First-principles data

Formula & Space group & Case & Method & Calculated E$_{gap}$ [eV] & measured \\
\hline
KLiO & F-43m & - & HSE06 & 3.78 & - \\
VAu$_3$ & P4/mmm, No. 123 & in the unit cell of NbAu$_3$ & r2SCAN & 0.00 & - \\
MoNb$_2$N$_3$ & Cm, No. 8 & - & AM05 & 0.00 & - \\
Li2CdSnTe2Se2 & Fmm2 & - & HISS & 1.81 & - \\
ordered In$_{0.5}$Ga$_{0.5}$S & Pmn2$_1$, No. 31 & uniaxial strain ε = -2.4% along [010] & r2SCAN & 2.32 & - \\
Nb$_3$In & Cmmm, No. 65 & - & WC & 0.00 & Nb3In (Pm-3n): band gap = 0 eV (a metal, no gap) \\
Cs$_2$AgRhCl$_6$ & P-3m1, No. 164 & +1% (10-10) biaxial strain & DD-RSH-CAM+SOC & 5.22 & - \\
CsK$_3$Ag$_2$As$_2$ & Pm, No. 6 & - & HSE06 & 1.55 & - \\
BaAsF & Cmcm, No. 63 & +2% (001) biaxial strain & AM05 & 0.00 & - \\
Li2TaNbO4 & P-6m2 & 1 + 1 superlattice & WC & 1.56 & - \\
CuSbSiTe$_4$ & I-4, No. 82 & - & PBEsol & 0.00 & - \\
HfSe$_2$ & P2$_1$/c, No. 14 & - & DD-RSH-CAM & 1.20 & HfSe2 (P-3m1): band gap = 1.1 eV \\